Formula; Symmetry; Case; Theory; Remark; Result; experiment
ordered RuSi0.5Ge1.5; P3m1; -; HSE06; doubtful: it includes the strain energy of another functional's geometry; formation energy 0.1 eV per atom; -
HfAl2Mn3; P4/mmm; -; PET-OMat-S (machine-learned potential); "doubtful: it relaxed to a cell whose proportions differ from the given one's by over 8%; without LO-TO splitting"; highest-frequency Γ mode without LO–TO splitting 304 cm^-1; -
SrTiO3; P2_1/m; -3% uniaxial strain along [001]; AM05; -; calculated smallest direct gap 4.085 eV; unstrained SrTiO3 (cubic perovskite, Pm-3m): smallest direct gap 3.77 eV (single crystal, 300 K, spectroscopic ellipsometry)
Sc2S2O6ClF; Pm; -; DD-r2SCANH; -; calculated energy band gap 7.1 eV; -
AgCuAl6; Cmmm; -; PBEsol; -; calculated energy band gap 0.0 eV; -
ordered K0.5Li0.5F; C2/m; -; TASK; -; calculated energy band gap 10.4 eV; -
Mg2CuGaSe4; I-42m; -; HSE06; -; calculated smallest direct gap 2.227 eV; -
PbSnSSe; Pmm2; -; LDA; -; formation energy -0.5 eV per atom; -
C40 WSi2; -; +2% biaxial strain in the (10-10) plane; PBEsol; -; atomic volume 14 Å³ per atom; unstrained WSi2 (I4/mmm): volume 13.48 Å³/atom (diffraction)
Co6In2CN; Fm-3m; -; r2SCAN; -; net magnetization 0.7 μ_B/atom; -
BaCa2F6; Immm; -; r2SCAN; -; formation energy -4.2 eV per atom; -
NbRuPt2; P4/mmm; -; SCAN; -; formation energy -0.7 eV per atom; -
Hf2TiSe3Te3; P3m1; -; rVV10; -; "C33 42.21 GPa; C44 11.86 GPa; Hill-averaged Poisson ratio 0.238"; -
CaMgGe; P6_3/mmc; on the lattice of CaZnGe; GAM; doubtful: it relaxed to a cell whose proportions differ from the given one's by over 8%; average DOS within approximately ±0.2 eV of the Fermi level 0.195 states/eV per atom; -
NaScOsH6; F-43m; -; PBEsol+D3(BJ); -; total (electronic + ionic) dielectric constant 15; -
NbNiSn; F-43m; -; TPSS; -; atomic volume 18 Å³ per atom; -
LiHTe; Ama2; -; PBE0; -; calculated energy band gap 3.7 eV; -
SrAuP; P-6m2; -; optB88-vdW; -; average DOS within approximately ±0.2 eV of the Fermi level 0.104 states/eV per atom; -
CuRh3; P4/mmm; -; PET-OMat-S (machine-learned potential); -; formation energy 0.0 eV per atom; -
VNbO4; Cmm2; -; SCAN; -; net magnetization 0.3 μ_B/atom; -
ordered Sn0.4Ge0.6; C2/m; -; r2SCAN; -; "average DOS within approximately ±0.4 eV of the Fermi level 0.045 states/eV per atom; max. Γ phonon freq. (computed cell) 269.0 cm^-1"; -
Pb2NiF6; P-3; -; PBEsol+DMFT; -; calculated energy band gap 5.4 eV; -
Al4PAs2Sb; P-4m2; -; LDA; -; "polycrystalline shear modulus in the Voigt-Reuss-Hill approximation 38.83 GPa; Hill-averaged Young's modulus 99.05 GPa; C11 134.3 GPa; C12 31.74 GPa; C13 55.90 GPa"; -
CuHg2GaSe2S2; P1; -; PET-OMAD-S (machine-learned potential); -; atomic volume 23 Å³ per atom; -